Simulation summary

When Y3InO (Pm-3m) is calculated with LDA, the atomic volume is 20 Å³ per atom.
We ran HSE06 on Au4Al (Cmmm, No. 65) and found that its atomic volume is 18 Å³ per atom. Measurements on Au4Al (P213) find a volume of 16.59 Å³/atom (diffraction).
When Ba2YAgO4 (P4/mmm) is calculated with HSE06, the atomic volume is 20 Å³ per atom.
When full-Heusler Co2FeAl (uniaxial [111] strain of +1.5%) is calculated with SevenNet-0 (machine-learned potential), the atomic volume is 12 Å³ per atom.
When Hf3Te2 (I4/mmm, No. 139) (ε_biax = -0.75% in the (001) plane) is calculated with optB88-vdW, the atomic volume is 25 Å³ per atom.
When CdSiP2 (I-42d, No. 122) is calculated with PET-OMat-S (machine-learned potential), the atomic volume is 22 Å³ per atom.
When SrScPO (Pmc2_1, No. 26) is calculated with LAK, the atomic volume is 24 Å³ per atom.
We ran r2SCAN on SrCd2O3 (Immm, No. 71) and found that its atomic volume is 15 Å³ per atom.